{"compound": "B2 PtSc", "method": "DFT-r2SCAN", "theoretical bandgap [eV]": 0.00, "measured": "band gap = 0 eV (CsCl type, a metal, no gap)"}
{"compound": "Pb2OF5", "space_group": "C2/m", "method": "DFT (LDA)", "remark": "without LO-TO splitting", "highest optical phonon frequency at Γ [cm⁻¹]": 643}
{"compound": "cubic CsO₄Cl", "system": "biaxially strained by +1.6% in the (001) plane", "method": "PET-MAD-S 1.6 (machine-learned potential)", "remark": "without LO-TO splitting", "highest optical phonon frequency at Γ [cm⁻¹]": 1078}
{"compound": "La5N4Sb", "space_group": "C2/m", "system": "-1% biaxial strain in the (010) plane", "method": "DFT-PBEsol", "density of states within about 0.2 eV of the Fermi energy [states/eV per atom]": 0.185, "ΔE vs. the undeformed cell [meV atom⁻¹]": 1.552, "mean in-plane normal stress in the tension-positive convention [GPa]": -0.979}
{"compound": "Sn₂GeC", "space_group": "P4̄m2, no. 115", "system": "+2% (001) biaxial strain, out-of-plane dimension fixed", "method": "rSCAN", "density of states within about 0.2 eV of the Fermi energy [states/eV per atom]": 0.093}
{"compound": "defect chalcopyrite CdGa2Te4", "space_group": "I-4", "system": "+2% biaxial strain in the (100) plane", "method": "HSE06@PBE", "theoretical smallest valence-to-conduction band gap at the same k-point [eV]": 1.709}
{"compound": "NbWS₂Se₂", "space_group": "P6̄m2, no. 187", "method": "GFN1-xTB (tight binding)", "C33 [GPa]": 88.28, "C44 [GPa]": 7.78, "Poisson's ratio (Voigt–Reuss–Hill average)": 0.383}
{"compound": "AuO₄I", "space_group": "I4̄2m, no. 121", "method": "HSE06+D3(BJ)", "theoretical bandgap [eV]": 0.00}
{"compound": "In₂Ge₂O₅", "space_group": "P3̄m1, no. 164", "method": "DFT-r2SCAN", "theoretical bandgap [eV]": 0.51}
{"compound": "CdPtF6", "space_group": "R-3", "method": "DFT-PBEsol", "ρ_calc [g/cc]": 6.352, "average nearest-neighbor distance ⟨dNN⟩ [angstrom]": 1.975, "lattice constant a [angstrom]": 5.124, "c [angstrom]": 14.54, "avg. NN distance at the Cd site (6 neighbors) [angstrom]": 2.227, "measured": "density = 6.28 g/cm³ (LiSbF6 type, powder), a = 5.118, c = 14.623 Å (diffraction)"}
{"compound": "NiVGeSi", "space_group": "Pm, no. 6", "method": "SevenNet-0 (machine-learned potential)", "lowest q = 0 optical phonon frequency ν_opt (minus sign if imaginary) [cm⁻¹]": 89.51}
{"compound": "ZnGaScO₄", "space_group": "R3m, no. 160", "method": "PET-MAD-S 1.6+D3(BJ) (machine-learned potential)", "average volume per atom [Å³/atom]": 11.2}
{"compound": "Ni2P2S3Se3", "space_group": "R3", "method": "r2SCAN+rVV10", "theoretical smallest valence-to-conduction band gap at the same k-point [eV]": 1.338}
{"compound": "PbSi5C6", "space_group": "P3m1", "method": "DFT-PBE", "remark": "doubtful: the gap is so narrow that the bands may be crossed or inverted", "theoretical bandgap [eV]": 0.10}
{"compound": "Ag₂IBr", "space_group": "P4/mmm, no. 123", "method": "GFN1-xTB (tight binding)", "energy relative to the P4/nmm ordering [meV atom⁻¹]": -6.676}
{"compound": "lead bromide (PbBr₂)", "space_group": "Pnma, no. 62", "system": "-1% [100] uniaxial strain", "method": "rev-vdW-DF2", "ΔE vs. the undeformed cell [meV atom⁻¹]": 0.265, "axial stress under uniaxial loading (tensile positive) [GPa]": -0.201}
{"compound": "FeB-type HfSi", "space_group": "Pnma", "system": "-2% biaxial strain in the (001) plane", "method": "DFT-PBE", "density of states within about 0.2 eV of the Fermi energy [states/eV per atom]": 0.240, "ΔE vs. the undeformed cell [meV atom⁻¹]": 14.45, "mean in-plane normal stress in the tension-positive convention [GPa]": -6.969}
{"compound": "NbTa₂TiO₈", "space_group": "Cmmm, no. 65", "system": "pressure: 4 GPa", "method": "DFT-PBE", "lattice constant a [angstrom]": 6.873, "unit-cell parameter b [angstrom]": 6.810, "c [angstrom]": 5.922, "ρ_calc [g/cc]": 7.557, "average nearest-neighbor distance ⟨dNN⟩ [angstrom]": 2.015, "avg. NN distance at the Ta site (6 neighbors) [angstrom]": 2.033}
{"compound": "PbCaZr2O6", "space_group": "I-42m", "method": "DFT-r2SCAN", "remark": "doubtful", "electron effective mass [m_0]": 0.52}
{"compound": "Al₈P₃As₅", "space_group": "P2, no. 3", "method": "GFN1-xTB (tight binding)", "bulk modulus K [GPa]": 69}
{"compound": "NiCoPd", "space_group": "P6̄m2, no. 187", "method": "MACE-MPA-0 (machine-learned potential)", "bulk modulus K [GPa]": 171}
{"compound": "NbTiBa₂O₆", "space_group": "Fm3̄m, no. 225", "method": "DFT-PBE", "Poisson's ratio (Voigt–Reuss–Hill average)": 0.249, "longitudinal sound speed in the polycrystalline material [km/s]": 6.853, "aggregate shear-wave velocity VS [km/s]": 3.963, "Debye temperature (elastic) [K]": 549.3}
{"compound": "LaLu3O6", "space_group": "P3m1", "method": "DFT-PBE", "remark": "doubtful: it includes the strain energy of another functional's geometry", "enthalpy of formation [eV per atom]": -3.38}
{"compound": "Bi₂Hg₃S₂Cl₈", "space_group": "C2/m, no. 12", "system": "biaxially strained by -3% in the (001) plane", "method": "PBE+D3(BJ)", "average volume per atom [Å³/atom]": 26.0, "measured": "unstrained Bi2Hg3S2Cl8 (C2/m): volume = 26.40 Å³/atom (293 K, diffraction)"}